Computed values

Crystal	Space group	System	Method	Bulk modulus [GPa]	expt.
Ga	Cmce	-	PBEsol	61	bulk modulus = 61.3 GPa
zinc-blende ZnSe	F-43m	-	PBEsol	66	bulk modulus = 62.4 GPa (zincblende)
AlCuRu₂	Pmm2	-	PBEsol	228	-
NbWGeSi₃	P4mm	-	PET-OMat-S (machine-learned potential)	177	-
antifluorite dilithium sulfide	-	at 15 GPa	PBEsol	95	Li2S (Fm-3m) at ambient pressure: bulk modulus = 52 GPa
SnSi3	P3m1	-1% biaxial strain in the (0001) plane	PBEsol	79	-
ordered In₀.₅Ga₀.₅N	P-4m2	+1.2% uniaxial strain along [001]	PBEsol	157	-
AuAg	P4/mmm	-	PET-OMAD-S (machine-learned potential)	135	-
V3Cr	Fm-3m	-	PBEsol	216	-
RuRhAgAl	F-43m	-	PBEsol	205	-
Mo₃Ti	Cmmm	-	r2SCAN	225	-
ordered Cd₀.₅Mg₀.₅S₀.₅Se₀.₅	P3m1	-	PBEsol	55	-
K₄H₃I	Pm-3m	-	AM05	12	-
hexagonal lanthanum oxysulphide	P-3m1	-	PBEsol	108	-
rock-salt magnesium selenide	Fm-3m	+1.8% shear strain between [110] and [001]	PBEsol	65	MgSe (Fm-3m): bulk modulus = 62.8 GPa (powder, energy-dispersive X-ray diffraction under pressure)
SrAs₂O₆	P-31m	-	PET-OMAD-S (machine-learned potential)	114	-
hexagonal hafnium diboride	-	-	PBEsol	266	bulk modulus = 210 GPa (298 K, derived from measured Young's and shear moduli; common value for TiB2, ZrB2 and HfB2)
Mo2ZrCN2	P3m1	-	PET-OMat-S (machine-learned potential)	276	-
rock-salt barium monosulfide	Fm-3m	-	PBEsol	47	bulk modulus = 55.6 GPa
Nb₂TiC₃	P-3m1	-	PBEsol	301	-
AlRuTi₂	P4/mmm	-	PBEsol	161	-
ZnBeS₂	P-4m2	-2.4% uniaxial strain along [001]	PBEsol	91	-
magnesium monoxide	-	+3% shear strain between [110] and [001]	PBEsol	158	unstrained MgO (periclase, Fm-3m): bulk modulus = 160 GPa (single crystal, 298 K, adiabatic)
YTl	Pm-3m	on the lattice of MgTl	PBE	72	-